Calculated properties

formula & symmetry & functional & result & experimental value \\
\hline
GaBiCl4 & Cm, monoclinic & HSE & computed band gap 2.35 eV & - \\
Ca2Nb2O7 & Cc & r²SCAN & volume 12.9 Å³ per atom & Ca2Nb2O7 (Pna21): volume = 12.73 Å³/atom (293 K, diffraction) \\